At the DFT-r2SCAN level, Pt₉B (R3m) shows a density ρ of 20.21 g/cm^3, a cohesive energy (E_coh) of 5.78 eV per atom and a D(EF) of 1.32 per eV per atom.

According to r2SCAN+U, Li₄CrF₇ (F4̄3m) has a density ρ of 2.53 g/cm^3 and a decomposition energy (negative if stable) of 25 meV/atom.

In the lab, BaSnF4 (P4/nmm) shows a density of 5.15 g/cm³ (tetragonal, X-ray density). According to DFT-r2SCAN, t-BaSnF₄ has a density ρ of 5.29 g/cm^3, a decomposition energy (negative if stable) of -26 meV/atom and a cohesive energy (E_coh) of 4.81 eV per atom.

At the DFT-PBE level, CsTmZnTe₃ (Cmcm) (remark: 4f moments left out) shows a magnetic moment per atom of 0.00 Bohr magnetons per atom.

At the r2SCAN+rVV10 level, CuHgSbSe2S (Cmc21) shows a calculated bandgap energy of 0.75 eV.

In the lab, FePt3 (Pm-3m) shows a volume of 14.42 Å³/atom (diffraction). According to DFT-r2SCAN, isoferroplatinum (FePt₃) has a volume per atom of 14.7 A^3/atom.

According to DFT-HSE06, Li₂Ga₂O(BO₃)₂ (C2/c) has a magnetic moment per atom of 0.00 Bohr magnetons per atom.

According to DFT-r2SCAN, Mn2Rh4GaGe (P4/nmm) has a density ρ of 10.08 g/cm^3, a decomposition energy (negative if stable) of 6 meV/atom, a cohesive energy (E_coh) of 5.02 eV per atom and a D(EF) of 0.17 per eV per atom.

At the DFT-r2SCAN level, Ce₅Fe₂B₆ (R3̄m) shows a magnetic moment per atom of 0.07 Bohr magnetons per atom.

At the DFT-r2SCAN level, PtGeAs (P213) shows a density ρ of 10.33 g/cm^3, a decomposition energy (negative if stable) of 87 meV/atom, a cohesive energy (E_coh) of 4.52 eV per atom and a D(EF) of 0.72 per eV per atom.

According to DFT-HSE06, LaInTe₂ (Pmmn) has a calculated bandgap energy of 0.00 eV.

According to DFT-HSE06, RbTlW₂O₈ (P3̄m1) has a magnetic moment per atom of 0.00 Bohr magnetons per atom.

At the DFT-r2SCAN level, MgTi4Pd3 (P4/mmm) shows a magnetic moment per atom of 0.00 Bohr magnetons per atom.

At the DFT-r2SCAN level, NaMgNiH₆ (F4̄3m) shows a density ρ of 2.64 g/cm^3, a decomposition energy (negative if stable) of 77 meV/atom, a cohesive energy (E_coh) of 2.55 eV per atom and a D(EF) of 0.19 per eV per atom.

At the DFT-r2SCAN level, C14 Laves phase KPb₂ shows a bulk modulus K of 26 GPa.

At the r2SCAN+U level, LiCuNiF₅ (C2/c) shows a largest altermagnetic band splitting of 0.14 eV, an average AM spin splitting of 0.029 eV and an energy by which the lowest altermagnetic ordering is favored over its best non-AM competitor of 2.0 meV per magnetic atom.

According to DFT-r2SCAN, Ca₆HgPoO₂ (Fm3̄m) has a density ρ of 4.99 g/cm^3, a cohesive energy (E_coh) of 3.75 eV per atom and a D(EF) of 0.054 per eV per atom.

According to r2SCAN+U, KMo₂O₆ (P4/mmm) has a max. atomic moment of 0.25 μ_B, a spontaneous magnetization of 0.00 T, an abs(P(EF)) of 0.0 % and an energy by which FM order is favored over the best competing order of -11 meV per magnetic atom.

At the DFT-r2SCAN level, KAuS₂ (P4/mbm) shows a density ρ of 5.02 g/cm^3, a decomposition energy (negative if stable) of -25 meV/atom and a cohesive energy (E_coh) of 3.25 eV per atom.

According to DFT-r2SCAN, Cr₂NiP (I4̄) has a formation energy from the elements of -0.28 eV per atom.

When Cu(IO3)(OH) (Pnma) is measured, the density is 4.77 g/cm³ (salesite, single crystal, measured specific gravity). According to DFT-r2SCAN, Cu(IO3)(OH) (Pnma) has a density ρ of 4.85 g/cm^3, a decomposition energy (negative if stable) of -8 meV/atom and a cohesive energy (E_coh) of 3.29 eV per atom.

At the DFT-HSE06 level, LuMgV₂O₆ (P1) shows a magnetic moment per atom of 0.30 Bohr magnetons per atom.

At the r2SCAN+U level, Ni₂V₂O₇ (C2/m) shows a formation energy from the elements of -1.94 eV per atom.

At the DFT-r2SCAN level, AgCdGaSe₃ (C222₁) shows a magnetic moment per atom of 0.00 Bohr magnetons per atom.